Calculated properties

Within r2SCAN meta-GGA, ZrTi3Co2Ni2Ge4 [Pm] (at 6 GPa) is found to have an atomic volume of 13.7 Å3/atom.

Within DFT (PBEsol), Mg3TeSe2 [No. 71] ((010) in-plane biaxial strain of -1%) is found to have an atomic volume of 21.8 Å3/atom.

C7H5P [Pc] (at 1 GPa) was studied in HSE06+D3, where its atomic volume equals 11.2 Å3/atom.

ordered BaMg0.25Zn0.75Ge [No. 44] was studied in AM05, where its atomic volume equals 27.9 Å3/atom.

Within r2SCAN meta-GGA, B7N3P3As [No. 44] (+1.6% axial strain in the [001] direction) is found to have an atomic volume of 9.4 Å3/atom.

MoCoGe [P63mc] (at 6 GPa) was studied in r2SCAN meta-GGA, where its atomic volume equals 13.1 Å3/atom.

Within r2SCAN meta-GGA, ScMnS3 [Pnma] is found to have an atomic volume of 18.1 Å3/atom.

Cd5Zn2S6Se [No. 160] (-3% axial strain in the [0001] direction) was studied in DFT (PBEsol), where its atomic volume equals 23.4 Å3/atom.

Within DFT (PBEsol), SrCO3 [No. 155] is found to have an atomic volume of 14.3 Å3/atom. In experiments on SrCO3 (Pnma), the volume is 12.84 Å³/atom (diffraction).

Within r2SCAN meta-GGA, ordered Mg0.4Zn0.6S0.2Se0.8 [No. 160] ((10-10) in-plane biaxial strain of +3%) is found to have an atomic volume of 24.2 Å3/atom.

ordered Mg0.25Cd0.25Hg0.5Se [No. 160] was studied in DFT (PBEsol), where its atomic volume equals 28.1 Å3/atom.

Ca2ZnSb2 [C2/m] (-1% biaxial strain in the (010) plane) was studied in HSE06 hybrid DFT, where its atomic volume equals 27.3 Å3/atom.

Within DFT (PBEsol), NpH3 [P-3m1] (+3.6% biaxial strain in the (0001) plane) is found to have an atomic volume of 9.8 Å3/atom.

Ta3W2Mo [No. 65] ((100) in-plane biaxial strain of -1%) was studied in DFT (PBEsol), where its atomic volume equals 16.3 Å3/atom.

ordered Ba0.5Ca0.5Rh2In [No. 10] was studied in DFT (PBEsol), where its atomic volume equals 23.7 Å3/atom.

Sr3Fe2SnS9 [No. 164] was studied in DFT (PBEsol), where its atomic volume equals 20.7 Å3/atom.

CoPtPdCu [No. 99] (spin-parallel state) was studied in AM05, where its atomic volume equals 12.9 Å3/atom.

Within SevenNet-0+D3(BJ) (machine-learned potential), C6H12Cl2HgN4S3 [No. 2] is found to have an atomic volume of 11.3 Å3/atom.

PtPd3Ni2Si3 [Amm2] (+0.75% biaxial strain in the (001) plane) was studied in r2SCAN meta-GGA, where its atomic volume equals 13.3 Å3/atom.

Within DFT-LDA, Ru3Ge [P63/mmc] is found to have an atomic volume of 13.3 Å3/atom.

Within DFT (PBEsol), ZnGaF5 [No. 71] (+1.5% axial strain in the [100] direction) is found to have an atomic volume of 12.9 Å3/atom.

YTaGe [P4/nmm] was studied in GAM, where its atomic volume equals 21.1 Å3/atom.

Fe5Co6Ga [No. 65] was studied in HSEsol, where its atomic volume equals 11.3 Å3/atom.

Within DFT (PBEsol), Cu3AuPd6 [No. 5] is found to have an atomic volume of 13.9 Å3/atom.

AgFeSnSe4 [Imma] was studied in SevenNet-0 (machine-learned potential), where its atomic volume equals 23.2 Å3/atom.

Within r2SCAN meta-GGA, GdBi2O4Cl [No. 123] ((001) in-plane biaxial strain of -3%) is found to have an atomic volume of 16.4 Å3/atom. As measured, unstrained GdBi2O4Cl (P4/mmm) has a volume of 16.75 Å³/atom (diffraction).

As3Al2N3P2 [No. 8] was studied in PET-OMat-S (machine-learned potential), where its atomic volume equals 17.4 Å3/atom.

GaSe [No. 58] was studied in DFT (PBEsol), where its atomic volume equals 22.4 Å3/atom. Experimentally, GaSe (P63/mmc) has a volume of 24.24 Å³/atom (diffraction).

Within DFT-LDA, CdO [No. 225] is found to have an atomic volume of 12.6 Å3/atom. Experiment gives it a volume of 12.95 Å³/atom (diffraction).

MgRh2CoC [No. 123] was studied in DFT (PBEsol), where its atomic volume equals 12.1 Å3/atom.

Within rVV10, C3H3P7S3 [P-1] is found to have an atomic volume of 17.7 Å3/atom.

Pt5PdS12 [C2/m] was studied in r2SCAN+D3(BJ), where its atomic volume equals 19.1 Å3/atom.